{"compound": "C15 EuRh₂", "system": "-1.2% biaxial strain in the (001) plane", "method": "BEEF-vdW", "cell volume per atom [A^3/atom]": 18.8, "experiment": "unstrained EuRh2 (Fd-3m): volume = 17.73 Å³/atom (diffraction)"}